DFT results

Formula, Space group, Theory, Average volume per atom [Å3/atom], lab value
tetragonal KLaTe2, I4_1/amd, r2SCAN+rVV10, 37.2, KLaTe2 (R-3m): volume = 38.36 Å³/atom (diffraction)